Calculations on tetragonal Hf4Co4Si7 in I4/mmm ((001) in-plane biaxial strain of -2%) with DFT-PBE yield a length of lattice vector a of 12.60 Å, a unit-cell edge length c of 5.096 Å, a crystallographic density Dx of 9.412 g/cm^3, an average nearest-neighbor distance ⟨dNN⟩ of 2.436 Å, a shortest Si nearest-neighbour distance of 2.322 Å and a distance from silicon to the furthest atom in its first coordination sphere of 2.771 Å. Experimentally, unstrained Hf4Co4Si7 (Co4Zr4Ge7 type, I4/mmm) has a = 12.73, c = 5.02 Å.
With DFT-PBE, we obtain for rhombohedral Ni4GeSi3 in R3 ((0001) in-plane biaxial strain of -0.5%) a lattice strain perpendicular to the (0001) planes of 0.558 %.
Calculations on orthorhombic NiCo3Fe4 in Cmmm (uniaxially strained by +0.75% along [010]) with DFT (r2SCAN) yield a density of electronic states g(E) within roughly 0.2 eV on either side of the Fermi level of 0.767 states/eV per atom, a spin polarisation near the Fermi level of -65.61 % and a maximum local spin moment of 3.061 Bohr magnetons.
With rev-vdW-DF2, we obtain for rhombohedral GeSb2S2Te2 in R3m a crystallographic density Dx of 5.719 g/cm^3, an average nearest-neighbor distance ⟨dNN⟩ of 2.816 Å, a length of lattice vector a of 4.095 Å, a unit-cell edge length c of 38.12 Å and an average of the 6 shortest interatomic distances from the Ge site of 2.866 Å.
With DFT-PBEsol, we obtain for orthorhombic Al7Ga in Cmmm (uniaxially strained by -2% along [010]) a cell volume per atom of 16.3 Å3/atom.
Calculations on rhombohedral BiNa2PO6 in R-3 with MACE-MPA-0 (machine-learned potential) yield a cell volume per atom of 11.6 Å3/atom.
Calculations on orthorhombic Na2GeO3 in Cmc2_1 ((001) in-plane biaxial strain of +2.25%) with DFT-PBEsol yield a reciprocal of the direction-averaged inverse hole effective mass of 3.276 m₀, a strain-induced change in total energy of 4.873 meV/atom and a ⟨σ∥⟩ (tension positive) of 2.441 GPa.
Calculations on Cd2SeTe in P3m1 (+1.5% biaxial strain in the (0001) plane) with DFT (r2SCAN) (remark: without LO-TO splitting) yield a highest phonon wavenumber at q = 0 (without LO–TO splitting) of 171 1/cm.
With MACE-MPA-0 (machine-learned potential), we obtain for orthorhombic Zn2NiLa in Cmmm (ε = +3.6% along [010], all other strain components zero) a strain-induced change in total energy of 8.323 meV/atom and a uniaxial stress (+ tensile, − compressive) of 3.635 GPa.
With DFT-PBEsol, we obtain for rhombohedral SnCaNCl in R3m (in the unit cell of PbSnNCl) an average nearest-neighbor distance ⟨dNN⟩ of 2.505 Å and an average of the 6 shortest interatomic distances from the Ca site of 2.589 Å.
With MACE-MPA-0 (machine-learned potential), we obtain for monoclinic V2Ta2CN3 in C2/m a formation energy per atom of -0.87 eV/atom.
With r²SCAN+rVV10, we obtain for marcasite-type RuAs2 a Debye temperature (elastic) of 492.7 K.
With DFT-PBE, we obtain for MgZn3O4 in P3m1 a cell volume per atom of 12.4 Å3/atom.
Calculations on hcp Ru in P63/mmc (-3.6% biaxial strain in the (11-20) plane, other dimensions held) with MACE-MPA-0 (machine-learned potential) yield a lowest ω_opt(Γ) (< 0 if imaginary) of 214.5 1/cm.
With DFT-PBE, we obtain for rhombohedral GaIn3Se6 in R3 a calculated band gap of 0.00 eV.
Calculations on tetragonal Sn2SiGeO8 in I-4 with HSE06@PBE yield a calculated band gap of 3.39 eV.
With DFT-PBE, we obtain for rhombohedral Sn2Au7Rb4 in R-3m (biaxially strained by +2.25% in the (11-20) plane, cell otherwise fixed) a density of electronic states g(E) within roughly 0.4 eV on either side of the Fermi level of 0.271 states/eV per atom, a strain-induced change in total energy of 7.034 meV/atom and a ⟨σ∥⟩ (tension positive) of 1.486 GPa.
Calculations on monoclinic NiCoSi4 in C2/m (uniaxially strained by -1.5% along [001]) with DFT-PBE yield a distance from silicon to the furthest atom in its first coordination sphere of 2.728 Å and an average transverse strain of 0.474 %.
Calculations on a free-standing 2D crystal of NiPS3 (both in-plane lattice constants changed by +4.5%) with DFT (r2SCAN) (remark: doubtful; without LO-TO splitting) yield a highest phonon wavenumber at q = 0 (without LO–TO splitting) of 540 1/cm.
With DFT-PBEsol, we obtain for α-YC2 a cell volume per atom of 13.5 Å3/atom. Measurements on it find a volume of 13.95 Å³/atom (diffraction).
With PET-MAD-S 1.6 (machine-learned potential), we obtain for trigonal In3NPAs in P3m1 a lowest ω_opt(Γ) (< 0 if imaginary) of 42.06 1/cm.
Calculations on perovskite CdCsF3 with DFT-PBEsol yield a calculated band gap of 3.17 eV.
Calculations on a sheet of HfZrS4 (+2% uniaxial strain in its plane, at right angles to a shortest lattice vector) with optB88-vdW (remark: doubtful) yield a me* of 0.44 m₀.
Calculations on hexagonal Sn3Th5 in P6_3/mcm with DFT (r2SCAN) yield an elastic constant C44 of 32.77 GPa, a Hill-averaged Poisson ratio of 0.284, a longitudinal wave speed cL in a polycrystal of 3.536 km s⁻¹, a transverse sound velocity vt of the polycrystalline aggregate of 1.943 km s⁻¹ and a Debye temperature (elastic) of 204.6 K.
With DFT-PBEsol, we obtain for rhombohedral Al2GaInO6 in R3 ((10-10) in-plane biaxial strain of -3.6%) a calculated direct band gap of 3.531 eV.
With hybrid DFT (HSE06), we obtain for Al6Se7 in P21/m (on the lattice of In6Se7) a calculated band gap of 0.94 eV.
Calculations on a free-standing 2D crystal of GeS (both in-plane lattice constants changed by -3%) with DFT-PBE yield a lowest ω_opt(Γ) (< 0 if imaginary) of 79.47 1/cm.
With SevenNet-0 (machine-learned potential), we obtain for triclinic Li3Te4TaO12 in P1 ((001) in-plane biaxial strain of -0.75%) a cell volume per atom of 14.6 Å3/atom.
With CHGNet 0.3.0 (machine-learned potential), we obtain for Cu2O in Pn-3m (+0.8% biaxial strain in the (001) plane) a strain-induced change in total energy of 0.112 meV/atom and a ⟨σ∥⟩ (tension positive) of 0.222 GPa.
With SevenNet-0 (machine-learned potential), we obtain for Cs2IBr in Fm-3m (-1.6% biaxial strain in the (001) plane) a lowest ω_opt(Γ) (< 0 if imaginary) of 36.52 1/cm.
Calculations on orthorhombic HfSiO4 in Cmmm with DFT (LDA) yield a cell volume per atom of 9.9 Å3/atom. When HfSiO4 (I41/amd) is measured, the volume is 10.73 Å³/atom (diffraction).
With MACE-MPA-0 (machine-learned potential), we obtain for orthorhombic ZnCdTe2 in Pmn2_1 ((001) in-plane biaxial strain of +1%) a cell volume per atom of 33.6 Å3/atom.